Computed values

Within MACE-MPA-0+D3(BJ) (machine-learned potential), ScInS2 (space group R-3m) ((0001) biaxial strain, ε = -0.5%) is found to have an atomic volume of 21.6 Å3/atom.

NbMoPd (space group P4/nmm) ((001) biaxial strain, ε = +1%) was studied in r2SCAN, where its lattice parameter along the a axis equals 3.272 Å, its unit-cell parameter c equals 9.161 Å, its density ρ equals 9.997 g/cm³, its avg. NN distance r_NN equals 2.716 Å, its min. Pd–1NN distance equals 2.696 Å and its maximum first-shell bond length around palladium equals 3.272 Å.

Within SOGGA, silver sulfide (space group P212121) is found to have an atomic volume of 17.1 Å3/atom. Experiment gives Ag2S (P21/c) a volume of 17.97 Å³/atom (diffraction).

Mg3Zn5S7Se (space group P3m1) was studied in optB88-vdW, where its theoretical band-gap energy equals 1.71 eV.

Within PBEsol, c-boron arsenide ((110) biaxial strain, ε = -1%) is found to have an atomic volume of 13.4 Å3/atom. As measured, unstrained BAs (F-43m) has a volume of 13.63 Å³/atom (diffraction).

Y2IrCuC (space group P4/mmm) was studied in HSE06, where its E_f equals -0.59 eV atom⁻¹.

CsZnSbCl6 (space group P312) was studied in r²SCAN+D3(BJ), where its mean electronic dielectric constant ε_∞ equals 3.016, its directionally averaged long-wavelength refractive index equals 1.737 and its linear birefringence (e-ray index minus o-ray index) equals -0.184.

KLiZrF6 (space group P312) was studied in HSE06, where its theoretical lowest direct band-gap energy E_dir equals 9.455 eV.

zinc blende cadmium oxide was studied in HSE06, where its theoretical band-gap energy equals 1.00 eV. Measurements on CdO (phase not stated) find a band gap of 0.84 eV (indirect).

Within HSE03, MgCdPd3Si (space group R3m) is found to have an atomic volume of 16.2 Å3/atom.

CaMgS2 (space group R-3m) was studied in r2SCAN, where its elastic stiffness constant C33 equals 132.2 GPa, its elastic stiffness constant C44 equals 47.83 GPa, its Voigt-Reuss-Hill Poisson ratio ν_VRH equals 0.233, its polycrystalline longitudinal sound velocity equals 7.038 km/s, its polycrystalline transverse sound velocity equals 4.152 km/s and its elastic Debye temperature θ_D equals 502.5 K.

Within HSE06, NbZnCu4 (space group F-43m) (remark: without LO-TO splitting) is found to have an ω_max(Γ) of 356 cm-1.

Within r²SCAN+D4, K3AlP2 (space group Ibam) ((001) biaxial strain, ε = +2.4%) (remark: doubtful) is found to have an ε_s of 10.3.

ZrTiTa4Mo6 (space group C2/m) was studied in optPBE-vdW, where its atomic volume equals 17.1 Å3/atom.

Within LDA, Hf2TiSiC4 (space group P3m1) is found to have an atomic volume of 13.4 Å3/atom.

Fe6Co2NiPd3 (space group C2/m) was studied in LDA (remark: doubtful: it includes the strain energy of another functional's geometry), where its enthalpy of mixing ΔH_mix from the Cmmm end members Fe2NiPd and Fe2CoPd equals 1.185 meV per atom.

RuAl2 (space group I4/mmm) (under uniaxial strain of -0.75% in the [110] direction) was studied in GAM, where its lowest zone-center optical phonon frequency (negative if imaginary) equals 279.5 cm-1.

Within EAM (force field), ZrAg3 (space group P63/mmc) (remark: without LO-TO splitting) is found to have an ω_max(Γ) of 195 cm-1.

ScGa4AlAs6 (space group P3m1) was studied in OFR2, where its atomic volume equals 23.4 Å3/atom.

aluminum nitride (space group P63/mmc) was studied in HSE06, where its theoretical band-gap energy equals 6.32 eV. When AlN (2H, P63mc) is measured, the band gap is 6.2 eV (300 K).

Within PBEsol, NaAlAsH (space group P63mc) (+2% uniaxial strain along [11-20]) is found to have a theoretical lowest direct band-gap energy E_dir of 2.209 eV.

Within HSE06, BN (space group F-43m) is found to have a lattice parameter along the a axis of 3.596 Å, a density ρ of 3.544 g/cm³, an avg. NN distance r_NN of 1.557 Å and a mean interatomic distance between boron and its 4 nearest neighbouring atoms of 1.557 Å. When it is measured, a = 3.615 Å (zinc blende, high-pressure form) and the density is 3.45 g/cm³ (cubic (borazon), single crystal).

germanium diselenide (space group P3121) was studied in PET-MAD-S 1.6 (machine-learned potential), where its atomic volume equals 27.3 Å3/atom.

Within HSE06, Ag2Al2S2TeSe (space group P1) is found to have a theoretical band-gap energy of 2.46 eV.